Simulation summary

Q: What does HSEsol give for Tl2O3 [Ia-3]?
A: The unit-cell edge length a is 10.447 Å.
As measured, it has a = 10.59 Å (D5_3 (bixbyite type), diffraction).

Q: What does revPBE+D3 give for UB<sub>2</sub> [P6/mmm, no. 191]?
A: The unit-cell edge length a is 3.031 Å and the lattice constant c is 3.977 Å.
Experiment gives UB2 (P6/mmm) a = 3.13, c = 3.99 Å (AlB2 type).

Task: estimate the vdW-DF-cx result for tetragonal CsAuI<sub>3</sub> perovskite.
Answer: unit-cell edge length a 8.169 Å and lattice constant c 11.901 Å
In experiments on it, a = 8.284, c = 12.092 Å (297 K, diffraction).

Task: estimate the revPBE+D3 result for skutterudite CoP<sub>3</sub>.
Answer: unit-cell edge length a 7.591 Å
Experiment gives it a = 7.707 Å (skutterudite, 298 K).

Q: What does B3LYP give for delta-YH<sub>2</sub>?
A: The unit-cell edge length a is 5.230 Å.
In the lab, YH2 (Fm-3m) shows a = 5.195 Å (cubic).

Q: What does vdW-DF-cx give for wolframite InNbO<sub>4</sub>?
A: The unit-cell edge length a is 4.856 Å, the length of lattice vector b is 5.805 Å, the lattice constant c is 5.153 Å and the lattice parameter β is 91.02 deg.
When it is measured, a = 4.843, b = 5.771, c = 5.149 Å (powder X-ray diffraction at ambient conditions, on the paper's own axes).

Task: estimate the revPBE+D3 result for Er<sub>3</sub>Al<sub>5</sub>O<sub>12</sub> [Ia-3d, no. 230].
Answer: unit-cell edge length a 11.970 Å
Experiment gives it a = 11.98 Å (garnet).

Task: estimate the SCAN result for NH<sub>6</sub>AsO<sub>4</sub> [I-42d, no. 122].
Answer: unit-cell edge length a 7.571 Å and lattice constant c 7.735 Å
In the lab, it shows a = 7.694 Å (298 K).

Task: estimate the r2SCAN+D3 result for B2 YAu [Pm-3m, no. 221].
Answer: unit-cell edge length a 3.565 Å
In the lab, it shows a = 3.559 Å (diffraction).

Q: What does r²SCAN give for lawsonite (CaAl<sub>2</sub>Si<sub>2</sub>O<sub>7</sub>(OH)<sub>2</sub>·H<sub>2</sub>O) [Cmcm, no. 63]?
A: The unit-cell edge length a is 5.817 Å, the length of lattice vector b is 8.822 Å and the lattice constant c is 13.129 Å.
In the lab, it shows a = 5.854, b = 8.797, c = 13.139 Å (diffraction, on the paper's own axes).

Task: estimate the r2SCANh result for AsSeI [P21/c].
Answer: unit-cell edge length a 9.253 Å, length of lattice vector b 4.369 Å, lattice constant c 13.266 Å and lattice parameter β 131.72 deg

Task: estimate the BEEF-vdW result for zinc-blende ZnS.
Answer: unit-cell edge length a 5.472 Å
Measurements on it find a = 5.4 Å (sphalerite 3C, cubic cell).